We ran HSE on a La atom occupying an Y lattice site in BaYF5 in C2/c, #15 (1 out of 4) and found that its calculated largest E_g near the Fermi energy is 9.611 eV and its calculated energy of the lowest unoccupied state relative to the highest occupied state is 9.611 eV.
When a Fe atom occupying a Ru lattice site (site 2 of 2) in Mg3RuO6 in R-3, #148 (1 out of 4) is calculated with r²SCAN+rVV10, the electronic density of states near the Fermi level (within about 0.4 eV) is 0.283 states/eV per atom, the electron spin polarization in an energy window around E_F is 79.55 %, the net spin magnetisation per cell is 8.001 μ_B and the maximum atom-resolved spin moment is 2.600 μ_B.
When a (100) slab of MoNi4 in I4/m, #87 (slab thickness = 11.3 Å) is calculated with r²SCAN, the mean nearest-neighbour distance is 2.446 Å, the height difference between the highest and lowest nuclei in the film is 10.44 Å and the minimum interatomic distance is 2.386 Å.
When FeCo3Ni3 in R3m, #160 is calculated with MACE-MPA-0 (machine-learned potential), the volume per atom is 11.1 Å³ per atom.
We ran r²SCAN on a (11-20) slab of KCuTe in P63/mmc, #194 (slab thickness = 6.6 Å) and found that its electron affinity (EA) is 2.20 eV.
When Cd2Zn4S3Se3 in Cm, #8 is calculated with r²SCAN+rVV10, the median ħω of optical transitions is 6.092 eV.
When a (11-20) slab of ScCrAs2 in R-3m, #166 (slab thickness = 7.5 Å) is calculated with GGA-PBEsol, the electronic density of states near the Fermi level (within about 0.2 eV) is 0.598 states/eV per atom, the electron spin polarization in an energy window around E_F is 42.78 % and the maximum atom-resolved spin moment is 2.885 μ_B.
We ran HSE on a (010) slab of ZnP2 (zinc diphosphide) in Pna21, #33 (slab thickness = 5.1 Å) and found that its calculated electronic band gap is 0.00 eV. Experiment gives bulk ZnP2 (P41212) a band gap of 2.14 eV (300 K, indirect absorption edge).
When a sheet of AlGeTe3 in P-31m (1 layer) is calculated with PBEsol+D3(BJ), the electron affinity (EA) is 3.87 eV.
We ran N12 on Ti3TaAl8 in Amm2, #38 and found that its electronic density of states near the Fermi level (within about 0.4 eV) is 0.442 states/eV per atom.
When a (10-10) slab of Sc2Te3 (scandium sesquitelluride) in R-3, #148 (slab thickness = 8.1 Å) is calculated with SCAN, the ionization potential is 5.29 eV.
When IrCo4 in I4/mmm, #139 is calculated with GGA-PBEsol (remark: without LO-TO splitting), the highest phonon wavenumber at q = 0 (without LO–TO splitting) is 264 cm-1.